RePd12 (space group Im-3)
functional: GFN1-xTB (tight binding)
bulk modulus: 132 GPa

intermetallic Mg2Pt9Au (space group P4/mmm, #123)
functional: PBEsol
bulk modulus: 227 GPa

TiPtS2Se2 (space group P-3m1)
functional: rVV10
bulk modulus: 44 GPa

titanium iron nitride Ti7FeN2 (space group Fm-3m, #225)
functional: MACE-MPA-0 (machine-learned potential)
remark: not the ground state
bulk modulus: 151 GPa

zircon-type LaVO4
functional: r2SCAN
bulk modulus: 116 GPa
expt.: LaVO4 (I41/amd): bulk modulus 93 GPa (nanostructure, high-pressure XRD)

intermetallic Ti4Ni (space group I4/m, #87)
functional: EAM (force field)
bulk modulus: 113 GPa

SnPtS4 (space group P-4m2)
functional: PET-OMat-S (machine-learned potential)
bulk modulus: 44 GPa

intermetallic CuW8 (space group I4/mmm, #139)
functional: EAM (force field)
bulk modulus: 266 GPa

Au3GaSbBi (space group P21/m, #11)
functional: MACE-MPA-0 (machine-learned potential)
bulk modulus: 57 GPa

Sr2CoH5 (space group I4mm)
functional: MACE-MPA-0 (machine-learned potential)
bulk modulus: 48 GPa

MoCoSi (space group Pnma)
functional: PET-OMat-S (machine-learned potential)
bulk modulus: 232 GPa

Sr2LaSnO (space group P4/mmm)
functional: SevenNet-0 (machine-learned potential)
bulk modulus: 51 GPa

magnesium zinc hafnium oxide MgZnHfO4 (space group Imma, #74)
functional: MACE-MPA-0 (machine-learned potential)
bulk modulus: 142 GPa

ordered Sn0.5Ge0.5O2 (space group I-4, #82)
functional: HSE06
bulk modulus: 21 GPa

niobium indium nitride Nb3InN (space group Cmcm, #63)
functional: HSE06
bulk modulus: 175 GPa

Cd2SnGeP2Sb2 (space group C2, #5)
functional: PET-OMat-S (machine-learned potential)
bulk modulus: 44 GPa